DFT results

Co2PtAl (space group Pmmm) by PET-OMat-S (machine-learned potential) → average volume per atom 12.8 Å³ per atom
Mg3CuAg4 (space group C222) by EAM (force field) (remark: doubtful: it relaxed to a cell whose proportions differ from the given one's by over 8%) → average volume per atom 18.2 Å³ per atom
PdNi (space group R-3m) by PBEsol → average volume per atom 12.7 Å³ per atom
CaP3 (space group C2/m) by PET-OMAD-S (machine-learned potential) → average volume per atom 19.2 Å³ per atom
RbGeCl3 (space group P21/m) by PBEsol → average volume per atom 30.2 Å³ per atom [experiment: volume = 30.86 Å³/atom (diffraction)]
B2NP (space group R3m) by PBEsol → average volume per atom 8.7 Å³ per atom
CdZn3S2Te2 (space group Cmm2) by PBE+D3(BJ) → average volume per atom 25.3 Å³ per atom
ScNbSi4 (space group F222) by PET-OMat-S (machine-learned potential) → average volume per atom 15.5 Å³ per atom
In3Al2N2As3 (space group Cm) by LDA → average volume per atom 19.3 Å³ per atom
Cd2HgSTe2 (space group Imm2) by PET-MAD-S 1.6 (machine-learned potential) → average volume per atom 31.9 Å³ per atom
BaSrScNbO6 (space group P4/nmm) by MACE-MPA-0 (machine-learned potential) → average volume per atom 14.2 Å³ per atom
murashkoite (FeP) by PET-OMat-S (machine-learned potential) (remark: not the ground state) → average volume per atom 11.3 Å³ per atom [experiment: volume = 11.80 Å³/atom (diffraction)]
ZrWTe8 (space group P422) by PET-OMat-S (machine-learned potential) → average volume per atom 30.3 Å³ per atom
thortveitite-type In2Ge2O7 (space group C2/m) by MACE-MPA-0 (machine-learned potential) → average volume per atom 13.5 Å³ per atom [experiment: volume = 12.54 Å³/atom (diffraction)]
HfZr2CN2 (space group P-3m1) by PET-MAD-S 1.6 (machine-learned potential) → average volume per atom 12.4 Å³ per atom
rocksalt TaC (space group Fm-3m) by PBEsol → average volume per atom 11.0 Å³ per atom [experiment: volume = 11.04 Å³/atom (diffraction)]